First-principles data

Compound & Space group & Case & Functional & V/N [Å3/atom] & experiment \\
\hline
AuCa$_2$P$_2$Pt & #187 & - & HISS+SOC & 20.3 & - \\
Bi$_2$In$_3$ & #164 & - & HSE03 & 32.8 & - \\
Si$_2$TaW & #187 & - & SCAN & 15.1 & - \\
AsSYZn & #166 & - & PET-OMAD-S+D3(BJ) (machine-learned potential) & 20.5 & - \\
AgNiTi$_4$ & #65 & - & HISS+SOC & 15.7 & - \\
AlNi$_4$ZnZr$_2$ & #164 & - & BEEF-vdW & 14.9 & - \\
C$_2$Sc$_3$ & #164 & - & r²SCAN+rVV10 & 16.5 & - \\
Mo$_3$S$_6$Te$_2$Zr & #156 & - & rVV10 & 21.3 & - \\
O$_4$SnZr & #14 & - & PET-OMAD-S (machine-learned potential) & 12.5 & - \\
AgVO3 & R-3 & - & MACE-MPA-0 (machine-learned potential) & 12.6 & AgVO3 (C2/c): volume 14.08 Å³/atom (diffraction) \\
Al$_2$GaInP$_4$ & #8 & - & r²SCAN & 21.7 & - \\
ZnPb2HgS4 & P-42m & - & PBEsol & 27.7 & - \\
CCuNb$_2$S$_2$ & #156 & - & HSE06 & 14.6 & - \\
GaGeMn & #129 & - & r²SCAN & 15.8 & - \\
Sr3NiO4 & R-3c & - & HSE06 & 15.5 & - \\
NiAs-type NbS & - & (10$\bar{1}$0) plane strained biaxially by -1.5% & MACE-MPA-0 (machine-learned potential) & 15.6 & unstrained NbS (P63/mmc): volume 15.42 Å³/atom (diffraction) \\
PdPtRhSc & #47 & - & optB88-vdW & 15.8 & - \\
Mg5S4Te & I-4m2 & +1.5% biaxial strain in the (001) plane & HSE06 & 24.8 & - \\
S$_4$Se$_6$Sn$_3$Ti$_2$ & #156 & - & r²SCAN+rVV10 & 23.5 & - \\
C$_2$Sr-II & #15 & - & optB88-vdW & 19.2 & volume 19.25 Å³/atom (diffraction) \\
VCo2Zn & P4/mmm & - & r²SCAN-L & 11.6 & - \\
C$_4$Mo$_2$SiZr & #156 & (10$\bar{1}$0) plane strained biaxially by +0.5% & PET-OMat-S (machine-learned potential) & 13.1 & - \\
wurtzite CdSe & - & under 1 GPa & PBEsol & 27.6 & CdSe (P63mc) at ambient pressure: volume 28.05 Å³/atom (diffraction) \\
As$_2$In$_4$NP & #160 & - & PBEsol & 24.1 & - \\